DFT results

trigonal rubidium hexachlorostannate (Rb2SnCl6) (P-3m1) by PBEsol (remark: without LO-TO splitting) -> highest optical phonon frequency at Γ 296 1/cm [observed: Rb2SnCl6 (Fm-3m): highest zone-centre phonon = 318 cm⁻¹ (at room temperature, by Raman spectroscopy, on small crystals)]
cubic Ag3KSe4Zr (P-43m) by HSE06 -> computed bandgap energy 2.12 eV
triclinic AsAu2InS4 (P1) by r²SCAN -> ΔE_f -0.24 eV atom⁻¹
gamma-gallium selenide, +1% uniaxial strain along [1-100] by HSE06+D3 -> volume 25.2 A^3/atom [observed: unstrained GaSe (P63/mmc): volume = 24.13 Å³/atom (diffraction)]
tetragonal Cs2NaSbSe4 (I-42m) by PBEsol -> lowest optical phonon frequency at Γ (imaginary shown as negative) 35.29 1/cm, mean electronic dielectric constant ε_∞ 4.934, directionally averaged long-wavelength refractive index 2.221, birefringence Δn (n_e − n_o) 0.005
RbScTe2 (R-3m), -0.5% uniaxial strain along [1-100] by PBEsol -> computed minimum direct energy gap 1.242 eV
tetragonal Bi2SnZn (I-42d) by r²SCAN+rVV10 -> ΔE_f 0.08 eV atom⁻¹
monoclinic Po3Se8Te (C2) by rVV10 (remark: doubtful: the gap is so narrow that the bands may be inverted) -> hole effective mass (harmonic mean over directions) 0.129 mₑ
2H-WS2 (P63/mmc) by vdW-DF3-opt1 -> volume 17.8 A^3/atom [observed: volume = 17.68 Å³/atom (diffraction)]
tetragonal zinc selenide (ZnSe) (P4_2/mnm) by SevenNet-0 (machine-learned potential) -> volume 24.9 A^3/atom [observed: ZnSe (F-43m): volume = 22.55 Å³/atom (diffraction)]
hexagonal hydrogen chloride (HCl) (P6_3mc) by PET-OMat-S (machine-learned potential) (remark: without LO-TO splitting) -> highest optical phonon frequency at Γ 2843 1/cm [observed: HCl (Cmc21): highest zone-centre phonon = 2748 cm⁻¹ (77 K, vibrational spectroscopy)]
hexagonal dihafnium sulfide (Hf2S) (P6_3/mmc), +1.2% uniaxial strain along [11-20] by optPBE-vdW (remark: doubtful) -> mean density of states in a window of roughly ±0.2 eV centred on E_F 0.473 states/eV per atom